DFT results

Task: estimate the optB86b-vdW result for ZnCa2O3 (P-6m2).
Answer: volume per atom 15 A^3/atom

In the lab, Sn2Pt (Fm-3m) shows a volume of 22.25 Å³/atom (diffraction).
Task: estimate the MACE-MPA-0 (machine-learned potential) result for fluorite-type Sn2Pt.
Answer: volume per atom 24 A^3/atom